SrPbO3 (Pnma): calculated and measured properties

Density. In the lab it is 7.79 g/cm³ (orthorhombic distorted perovskite) and 7.828 g/cm³ (perovskite, from unit-cell volume). Calculations give 7.26 g/cm³ with r2SCAN+rVV10 and 7.42 g/cm³ with GGA-PBE.

Volume. Measurements give 14.54 Å³/atom (diffraction). Calculations give 15.69 Å³/atom with r2SCAN+rVV10 and 15.34 Å³/atom with GGA-PBE.

Band gap. Measurements give 1.76 eV (optical). Calculations give 2.43 eV with HSE, 1.45 eV with r2SCAN+rVV10 and 0.79 eV with GGA-PBE.

Formation energy. In the lab it is -949.4 kJ/mol, or -1.968 eV/atom (formation enthalpy, powder, 298.15 K, isoperibol solution calorimetry in 6M HCl). Calculations give -1.906 eV/atom with r2SCAN+rVV10 and -1.708 eV/atom with GGA-PBE.